Simulation summary

Task: estimate the BEEF-vdW result for BaPt<sub>3</sub> in R-3m, #166.
Answer: volume 25 A^3/atom

Q: What does MACE-MPA-0 (machine-learned potential) give for TaNbW<sub>2</sub>Mo<sub>8</sub> in P-1, #2 ((100) plane strained biaxially by +1.2%)?
A: The volume is 16 A^3/atom.

Q: What does N12 give for MgIn2 in C2/c?
A: The volume is 24 A^3/atom.

Q: What does MACE-MPA-0 (machine-learned potential) give for zinc germanium arsenide in Pna2<sub>1</sub>, #33?
A: The volume is 24 A^3/atom.
As measured, ZnGeAs2 (I-42d) has a volume of 22.40 Å³/atom (diffraction).

Task: estimate the r2SCAN result for In<sub>4</sub>BAs<sub>3</sub>Sb<sub>2</sub> in Cm, #8.
Answer: volume 27 A^3/atom

Task: estimate the PBEsol result for Ti<sub>2</sub>V<sub>2</sub>CN<sub>3</sub> in Imm2, #44.
Answer: volume 9 A^3/atom

Q: What does LDA give for calcium peroxide in C2/c, #15?
A: The volume is 12 A^3/atom.

Q: What does optB88-vdW give for Na<sub>2</sub>N<sub>3</sub>Br in P4/mbm, #127?
A: The volume is 17 A^3/atom.

Task: estimate the r2SCAN+D4 result for InGa<sub>3</sub>P<sub>2</sub>As<sub>2</sub> in P3m1, #156 (at 4 GPa).
Answer: volume 22 A^3/atom

Task: estimate the PET-MAD-S 1.6 (machine-learned potential) result for PdAg<sub>2</sub>F<sub>6</sub> in P-31m, #162.
Answer: volume 14 A^3/atom

Q: What does r2SCAN give for YBi<sub>3</sub>O<sub>4</sub>Se<sub>2</sub> in Amm2, #38?
A: The volume is 18 A^3/atom.

Task: estimate the SevenNet-l3i5 (machine-learned potential) result for KLuO2 in P63/mmc.
Answer: volume 15 A^3/atom